Computed values

Crystal & Symmetry & System & Functional & Result & experiment \\
\hline
tetragonal Na3FeO2 & P42/mnm, no. 136 & - & r²SCAN & mass density 2.71 g/cm3; decomposition energy ΔEd (compound minus competing phases) 82 meV per atom; atomisation energy per atom 3.51 eV/atom & - \\
cubic LiScRh2 & Fm-3m, no. 225 & - & PBE & mass density 7.25 g/cm3; decomposition energy ΔEd (compound minus competing phases) 17 meV per atom; atomisation energy per atom 4.88 eV/atom; electronic density of states at the Fermi level N(EF) 0.40 per eV per atom & - \\
Os3As2P4 & Pnnm & - & r²SCAN & average volume per atom 15.5 Å^3/atom & - \\
monoclinic TlCu2NbS4 & P2, no. 3 & - & HSE06 & theoretical energy gap 2.60 eV & - \\
LaTh2PS4 & P21/c & - & r²SCAN+rVV10 & average volume per atom 23.6 Å^3/atom & - \\
Fe5Al4 & I4/mmm & - & r²SCAN & heat of formation -0.18 eV/atom & - \\
rhombohedral BaPbF6 & R-3m, no. 166 & - & r²SCAN0 & average volume per atom 15.6 Å^3/atom & volume = 15.08 Å³/atom (diffraction) \\
monoclinic Cs2Ta3I6Cl3 & C2/m, no. 12 & - & rev-vdW-DF2 & magnetic moment 0.00 μB per atom & - \\
orthorhombic Au2As2O7 & Imm2, no. 44 & - & HSE06 & theoretical Eg^dir 2.26 eV & - \\
cubic perovskite BaRuO3 & Pm-3m, no. 221 & no spin & r²SCAN & mass density 7.44 g/cm3; atomisation energy per atom 5.33 eV/atom; electronic density of states at the Fermi level N(EF) 1.194 per eV per atom & - \\
cubic Cu4WS5 & F-43m, no. 216 & - & r²SCANh & average volume per atom 23.9 Å^3/atom & - \\
tetragonal TiTa4 & I4/m, no. 87 & - & r²SCAN & magnetic moment 0.00 μB per atom & - \\
tetragonal AgAlSi2S6 & P42/m, no. 84 & - & PBE & heat of formation -0.69 eV/atom & - \\
monoclinic YFe2O4 & P21/m, no. 11 & - & r²SCAN+U & heat of formation -2.43 eV/atom & - \\
NbW8Cr & P4/mmm & - & r²SCAN & heat of formation 0.04 eV/atom & - \\
LiYF4 & I41/a & - & an optimally tuned hybrid with spin-orbit coupling & theoretical energy gap 13.53 eV & band gap = 10.0 eV (scheelite) \\
trigonal Ba2CoPtO6 & P-3m1, no. 164 & - & r²SCAN+U & mass density 7.31 g/cm3; decomposition energy ΔEd (compound minus competing phases) 20 meV per atom & - \\
orthorhombic CaYMn2O6 & Pmn21, no. 31 & - & r²SCAN & largest site-resolved magnetic moment 2.98 Bohr magnetons; μ_0M_s 0.76 T; absolute value of the spin polarization at EF 100 %; energy gain of the FM state over the most stable alternative spin configuration 23 meV per magnetic atom & - \\
KCr5Se8 & P2/m & transition: Curie & PBE force theorem, Monte Carlo & Curie temperature TC from force-theorem exchange parameters 116 K & - \\
orthorhombic K2Be3Se4 & Ibam, no. 72 & - & r²SCAN & magnetic moment 0.00 μB per atom & - \\
rhombohedral Li4PtCdGe2 & R3m, no. 160 & - & r²SCAN & average volume per atom 14.9 Å^3/atom & - \\
Mn9Co8B2 & Cmmm & - & PBE & heat of formation -0.09 eV/atom & - \\
tetragonal Co2Pd2Pt & I4/mmm, no. 139 & double counting: fixed, kelvin: 600 & PBEsol+DMFT at 600 K with a fixed double counting & magnetic-ion share of the DMFT DOS at the gap edge where that share is smaller (0 if gapless or if a wide band sets the gap) 0.0 % & - \\
CrVO3(OH) & Pc & - & r²SCAN+U & largest site-resolved magnetic moment 2.41 Bohr magnetons; μ_0M_s 0.76 T; energy gain of the FM state over the most stable alternative spin configuration 3 meV per magnetic atom & - \\